formula  symmetry  case  method  remark  result  observed
orthorhombic potassium triniobate  Cmcm  -  r2SCAN  -  high-frequency dielectric constant ε$_{∞}$ (r2SCAN) 3.88  -
Cu2HgSnTeS3  Cm  (010) surface  r2SCAN  on (010), next to Cu, Hg and S  H$_{2}$ dissociated-state energy with the fragments next to each other (r2SCAN meta-GGA) 0.16 eV  -
orthorhombic Sc$_{7}$As$_{2}$Te$_{2}$  Imm2  -  r2SCAN, with faces that a learned potential relaxed and DFT didn't  -  formation energy of a 5 nm nanoparticle from MLIP-relaxed slabs (no DFT relaxation) -0.867 eV per atom  -
monoclinic Sr$_{2}$SiS$_{4}$  P2$_{1}$/m  -  r2SCAN, without spin-orbit coupling, over all directions  -  electron effective mass m* 0.90 m0  -
Nb2Se3  P21/m  -  r2SCAN+rVV10  -  magnetic moment 0.00 μB/atom  -
MgZn7O8  Cm  -  HSE06  -  calculated E$_{gap}$ 2.80 eV  -
KTaO3  Pm-3m  start: r²SCAN  G0W0@r2SCAN  -  lowest direct E$_{g}$^QP (G0W0 from r2SCAN) 4.60 eV; lowest direct bandgap relative to the fundamental bandgap (one-shot GW from r2SCAN) 0.71 eV  smallest direct gap 4.35 eV (single crystal, spectroscopic ellipsometry)
trigonal ZnAlSbTe(11$\bar{2}$1)  P3m1  -  r2SCAN+rVV10  may be polar  surface energy γ 0.70 J/m2  -
monoclinic W$_{15}$MnB$_{16}$  C2  -  r2SCAN  -  magnetic moment 0.00 μB/atom  -
tetragonal LiSr$_{2}$NiN$_{2}$  P4$_{2}$/mnm  -  r2SCAN  with most of the surface rearranged  Wulff-shape surface energy Σγ_hkl A$_{hkl}$/ΣA_hkl 0.74 J/m2; elongation of the Wulff shape 1.03; E$_{form}$ (5 nm NP) -0.517 eV per atom  -
orthorhombic PrLuSe$_{3}$  Cmcm  -  r2SCAN+rVV10  -  B$_{0}$ 72 GPa  -
trigonal CaSnTeO$_{6}$(0001)  P312  -  r2SCAN  -  ionisation energy 5.63 eV  -